Computed values

FePd (space group I4_1/amd, No. 141), (001) plane strained biaxially by +0.5% | LAK | net magnetic moment μ 1.75 μB per atom [experiment: unstrained FePd (alloy, Fm-3m): saturation moment per atom = 1.685 μB (magnetic induction)]
NaFeO6Br (space group P312, No. 149) | PBEsol | net magnetic moment μ 0.22 μB per atom